Task: estimate the PBE result for HINi (P6₃/mmc) (+1.5% uniaxial strain along [0001]).
Answer: volume 18.3 Å³ per atom

Task: estimate the GFN1-xTB (tight binding) result for GeSi2N4 (Imma) (-2.4% biaxial strain in the (001) plane).
Answer: volume 9.1 Å³ per atom

Task: estimate the PET-MAD-S 1.6 (machine-learned potential) result for GeLi₄O₁₀SiTi₂ (P4̄m2) (+3.6% biaxial strain in the (001) plane).
Answer: volume 10.6 Å³ per atom

Q: What does PBE give for Cl₆LiRbSr₂ (P4/mmm) (at 3 GPa)?
A: The volume is 32.5 Å³ per atom.

Task: estimate the PBE result for MnP-type iridium monosilicide (Pnma).
Answer: volume 14.4 Å³ per atom
Measurements on it find a volume of 13.99 Å³/atom (diffraction).

Q: What does PBE give for GeO₈SiSn₂ (Cmm2) (-1% biaxial strain in the (001) plane)?
A: The volume is 10.5 Å³ per atom.

Q: What does r2SCAN give for BN₂Na₃ (P2₁/c)?
A: The volume is 13.5 Å³ per atom.
When BN2Na3 (P21/c) is measured, the volume is 13.87 Å³/atom (diffraction).

Task: estimate the PBE result for As₂MgRu (R3m).
Answer: volume 23.8 Å³ per atom

Task: estimate the PET-OMat-S (machine-learned potential) result for WC-type tantalum carbide (P6̄m2).
Answer: volume 11.6 Å³ per atom
Measurements on TaC (Fm-3m) find a volume of 11.04 Å³/atom (diffraction).

Task: estimate the PBE result for Hg₄SeTe₃ (R3m) (+1% uniaxial strain along [0001]).
Answer: volume 35.6 Å³ per atom

Task: estimate the PBE result for ReO3-type tungsten(VI) oxide (+3% biaxial strain in the (001) plane).
Answer: volume 14.8 Å³ per atom
As measured, unstrained WO3 (P21/c) has a volume of 13.24 Å³/atom (diffraction).

Task: estimate the PET-MAD-S 1.6 (machine-learned potential) result for Au₃Ge₄In (P3̄m1).
Answer: volume 20.8 Å³ per atom

Q: What does PBE give for Ge₅Sn₃ (P3m1) (at 2 GPa)?
A: The volume is 27.4 Å³ per atom.

Task: estimate the PET-OMat-S (machine-learned potential) result for Ge₂Si₂Ti₃W (Pm) (-1.2% biaxial strain in the (001) plane).
Answer: volume 15.3 Å³ per atom

Q: What does PET-OMAD-S (machine-learned potential) give for GaMg₆Sb (Pmm2)?
A: The volume is 21.6 Å³ per atom.

Task: estimate the CHGNet 0.3.0+D3(BJ) (machine-learned potential) result for I₄PbZn (P3m1) (+1.2% biaxial strain in the (0001) plane).
Answer: volume 36.1 Å³ per atom

Task: estimate the WC result for CdMgSSe (P3m1).
Answer: volume 25.4 Å³ per atom

Task: estimate the MACE-MPA-0 (machine-learned potential) result for As₃Mn₂Rh₂Sb (Pm).
Answer: volume 16.4 Å³ per atom

Q: What does PET-OMat-S (machine-learned potential) give for FeCo2NiB2 (Cm) (+2% biaxial strain in the (010) plane)?
A: The volume is 9.0 Å³ per atom.

Task: estimate the r2SCAN result for Cd₂PbSnTe₈Zn₄ (Pm) (+2.4% biaxial strain in the (010) plane).
Answer: volume 33.7 Å³ per atom

Task: estimate the WC result for CdGeO₄Zn (Imma).
Answer: volume 11.8 Å³ per atom

Task: estimate the rigid-ion Morse (force field) result for Ba₃O₉Ti₂Zr (P4mm) (at 15 GPa).
Answer: volume 12.6 Å³ per atom

Task: estimate the r2SCAN result for KBaI3 (Pnma).
Answer: volume 49.8 Å³ per atom

Task: estimate the PBE result for GaAlO3 (R-3) (-3% uniaxial strain along [11-20]).
Answer: volume 9.3 Å³ per atom

Q: What does rVV10 give for S₂Se₂SnTi (P3m1)?
A: The volume is 23.3 Å³ per atom.

Task: estimate the SevenNet-0 (machine-learned potential) result for Ba₆O₂PbSn (P4/mmm).
Answer: volume 34.0 Å³ per atom

Q: What does SevenNet-l3i5 (machine-learned potential) give for siderite (iron carbonate) (R3̄c)?
A: The volume is 10.2 Å³ per atom.
When FeCO3 (R-3c) is measured, the volume is 9.77 Å³/atom (diffraction).

Q: What does PBE give for HfZrN2 (P-6m2) (-1.5% biaxial strain in the (11-20) plane)?
A: The volume is 11.7 Å³ per atom.

Task: estimate the PBE result for Mo₂N₃W (P6₃/mmc).
Answer: volume 10.2 Å³ per atom

Q: What does PBEsol give for HfSi₄TaTi₂ (Pmmm) (+1% biaxial strain in the (001) plane)?
A: The volume is 15.4 Å³ per atom.

Task: estimate the SevenNet-0 (machine-learned potential) result for niobium diphosphide (C2/m) (remark: doubtful: it relaxed to a cell whose proportions differ from the given one's by over 8%).
Answer: volume 16.2 Å³ per atom

Q: What does LDA give for Ga₃InN₄ (P3m1) (+1% biaxial strain in the (0001) plane)?
A: The volume is 12.4 Å³ per atom.